Calculated properties

HSE06+D3 gives ThO2 in P63/mmc an E_f of -3.32 eV per atom. Experiment gives ThO2 (cubic, Fm-3m) a formation enthalpy of -1226 kJ/mol, or -4.234 eV/atom (thermochemical tables).
hybrid DFT (HSE06) gives SmMoN3 in R3c (remark: 4f moments left out) a magnetic moment of 0.00 μB per atom.
DFT (r2SCAN) predicts that Rb2BaCu4O8 in C2/m has a calculated smallest valence-to-conduction band separation at the same k-point of 1.52 eV.
hybrid DFT (HSE06) gives CdGe11Se12 in Pmc21 a calculated E_g of 0.48 eV.
DFT (r2SCAN) predicts that Bi3InO6 in Ia-3 has a mean atomic volume of 16.3 Å³/atom.
DFT (r2SCAN) predicts that GdAg7NbV7O8F32 in P1 (remark: the magnetic order is undecided) has a magnetic moment of 0.15 μB per atom.
DFT (PBEsol) predicts that the LaZn3As3 (001) surface in C2/m has an electron work function of 5.14 eV.
DFT (PBEsol) gives the Ti2GaAl4Si (001) surface in Cmmm a surface energy of 1.78 J m⁻².
DFT (PBEsol) predicts that PdPt3Hg4 in P4/mmm has a density ρ of 18.14 g/cm^3, an energy above the lowest-energy combination of other phases of 35 meV atom⁻¹ and a DOS(E_F) of 0.25 per eV per atom.
hybrid DFT (HSE06) gives Re8OsSiAs20 in C2/m a calculated E_g of 0.00 eV.
HSE06+D3 predicts that ScSbO3 in Pnma has an E_f of -2.44 eV per atom.
r²SCAN+DMFT at 600 K gives CsMnN2 in Cmce (double counting: following, kelvin: 600) a minimum of the magnetic-ion character at the VBM and at the CBM (DMFT, 0 if gapless or if the gap is set by a wide band) of 0.00 %.